| compound | symmetry | case | functional | remark | result | measured |
|---|---|---|---|---|---|---|
| Au$_{5}$NbPd$_{6}$(132) | Cmmm, no. 65 | - | RPBE | - | work function 4.85 eV | - |
| NScZr$_{4}$(100) | C2/c, no. 15 | - | r2SCAN | - | surface energy 1.62 J/m2 | - |
| cinnabar (mercury sulfide) | - | - | r2SCAN+D4 | - | magnetic moment 0.00 μB/atom | - |
| Al$_{8}$B$_{16}$Bi$_{7}$MoO$_{48}$ | C2, no. 5 | - | r2SCAN | - | volume 13.5 Å³/atom | - |
| Sr3Ga3N5 | P-1 | - | r2SCAN+rVV10, without spin-orbit coupling, over all directions | - | electron effective mass 0.24 m_e | - |
| BiGaSe | Pnma, no. 62 | - | r2SCAN+rVV10 | - | shear modulus 22 GPa; Young's modulus 54 GPa | - |
| In2SnTe | P-4m2 | - | r2SCAN | - | density 5.40 g/cm³; energy above competing phases 17 meV/atom; cohesive energy 2.81 eV/atom | - |
| C$_{5}$Hf$_{6}$N | C2/m, no. 12 | - | PBEsol | - | formation energy -1.18 eV/atom | - |
| cubic antiperovskite OPbSr$_{3}$ | - | - | RPBE | −0.93 eV on another face | adsorption energy of O by RPBE -1.44 eV | - |
| magnesium orthogermanate | P4$_{1}$22, no. 91 | - | r2SCAN+U | - | formation energy -2.63 eV/atom | - |
| MnTi$_{3}$ | Immm, no. 71 | - | r2SCAN, harmonic | - | lowest optical phonon at Γ (negative if imaginary) by r2SCAN 89 cm⁻¹; highest phonon at Γ without the LO shift by r2SCAN 281 cm⁻¹; lowest phonon among the waves that double the cell (negative if imaginary) by r2SCAN 53 cm⁻¹; most imaginary phonon (negative, or 0 if there is none) by r2SCAN 0 cm⁻¹; top of the phonon spectrum by r2SCAN 317 cm⁻¹; mean phonon frequency by r2SCAN 209 cm⁻¹ | - |
| K$_{2}$O$_{7}$Se$_{2}$ | C2/c, no. 15 | - | r2SCAN+rVV10 | - | formation energy -1.26 eV/atom | - |
| CdSnBiSb | R3m | (11-23) surface | r2SCAN+rVV10 | - | surface energy 0.42 J/m2 | - |
| AuFePd$_{6}$ | P4/mmm, no. 123 | - | r2SCAN | - | magnetic moment 0.66 μB/atom | - |
| Ca$_{8}$Mn$_{3}$N$_{8}$ | C2/m, no. 12 | neutral N vacancy defect | r2SCAN | - | change of the net moment by a vacancy -0.97 μB | - |
| As$_{2}$O$_{6}$Pb | P$\bar{3}$1m, no. 162 | Ge-on-As substitution | a hydrogen-like model (on r2SCAN+rVV10's band mass) | a hydrogen-like estimate | defect's deepest level, from the nearer band edge 0.03 eV; dopant acceptor level above the valence-band top 0.03 eV | - |
| Cu$_{3}$InTe$_{4}$(102) | P$\bar{4}$m2, no. 115 | - | r2SCAN | on the Te side of (102), nearest to Cu and Te | barrier to splitting gaseous H2 in r2SCAN 0.554 eV; energy of H2's fragments side by side in r2SCAN 0.18 eV; transition-state energy for splitting H2 in r2SCAN 0.55 eV | - |
| BaS$_{8}$Zr$_{4}$(0001) | R$\bar{3}$m, no. 166 | - | r2SCAN+rVV10 | - | work function 2.20 eV | - |
| Al$_{8}$FeIn$_{3}$Sb$_{12}$ | P1, no. 1 | - | r2SCAN+rVV10 | - | magnetic moment 0.00 μB/atom | - |
| BeCdGe2P4 | I-4 | - | HSE06 | - | calculated least direct gap 2.03 eV; calculated band gap with spin-orbit coupling 1.70 eV | - |
| HgMgS$_{4}$Zn$_{2}$ | I$\bar{4}$, no. 82 | - | HSE06 | - | calculated least direct gap 2.61 eV | - |
| Pd$_{2}$TeTl | Pmma, no. 51 | elements: metals | r2SCAN+rVV10 | - | energy of the cheapest swap of two unlike atoms 0.11 eV | - |
| NdSeCl | P21/c | - | HSE06 | 4f levels left out | calculated least direct gap 3.18 eV; calculated band gap with spin-orbit coupling 3.11 eV | - |
| tsumoite (bismuth monotelluride) | - | - | r2SCAN+rVV10 | - | volume 35.1 Å³/atom | volume 33.94 Å³/atom (diffraction) |